HSEsol gives the chalcopyrite CuInSe<sub>2</sub> (110) surface (8.2 Å film) an electron affinity of 4.2 eV. Experiment gives CuInSe2 (I-42d) an electron affinity of 4.58 eV.
HSE03 predicts that Si substituting for As (site 3 of 3) in a sheet of Ge2AsP (16.7% Si) (remark: doubtful) has an electron affinity of 4.8 eV.
BLYP predicts that a thin (10-10)-oriented layer of CdSe (about 11 Å thick, with S for the outermost Se) has an electron affinity of 4.3 eV.
DFT-PBE gives the SnO<sub>2</sub> (0001) surface (space group P3<sub>2</sub>21) (6.4 Å film) an electron affinity of 6.6 eV. When SnO2 (P42/mnm) is measured, the electron affinity is 4.8 eV.
DFT (r2SCAN) gives the (110) surface of chalcopyrite CuGaS2 (space group I-42d) (7.5 Å film) an electron affinity of 3.7 eV.
DFT (r2SCAN) gives the (110) surface of zinc-blende GaP (space group F-43m) (9.6 Å film) an electron affinity of 4.3 eV. In experiments on it, the electron affinity is 3.74 eV ((110) face, photoemission ionisation energy less the band gap).
PBE+D3 predicts that the SiGe<sub>2</sub>N<sub>4</sub> (010) surface (space group P2<sub>1</sub>/m) (7.6 Å film) has an electron affinity of 4.9 eV.
PBE+D3(BJ) predicts that the Ga<sub>3</sub>AsSb<sub>2</sub> (100) surface (space group Imm2) (8.6 Å film) has an electron affinity of 4.0 eV.
HSE06@PBE predicts that the Hf<sub>2</sub>P<sub>2</sub>S (10-11) surface (space group P-3m1) (6.2 Å film) has an electron affinity of 3.0 eV.
optB88-vdW gives the β-Si<sub>3</sub>N<sub>4</sub> (0001) surface (7.3 Å film) an electron affinity of 4.1 eV. Measurements on Si3N4 (amorphous) find an electron affinity of 2 eV.
DFT-PBE predicts that the In<sub>2</sub>AlAs<sub>3</sub> (100) surface (space group I-4m2) (8.5 Å film) has an electron affinity of 4.0 eV.
DFT-PBE gives the InGaNAs (11-20) surface (space group P3m1) (7.1 Å film) an electron affinity of 4.3 eV.
optB88-vdW predicts that the rock-salt LiCl (110) surface (10.7 Å film) has an electron affinity of 1.5 eV.
DFT-PBEsol predicts that the t-HfO<sub>2</sub> (100) surface (5.4 Å film) has an electron affinity of 2.1 eV. As measured, HfO2 (phase not stated) has an electron affinity of 2.5 eV.
PBE+D3(BJ) gives the KCaCO<sub>3</sub>F (11-20) surface (space group P-6m2) (5.1 Å film) an electron affinity of 1.1 eV.
rev-vdW-DF2 gives a nanosheet of romarchite (SnO) (3 layers) an electron affinity of 3.8 eV. When SnO (P4/nmm) is measured, the electron affinity is 3.8 eV (printed film about 4 nm thick, UPS).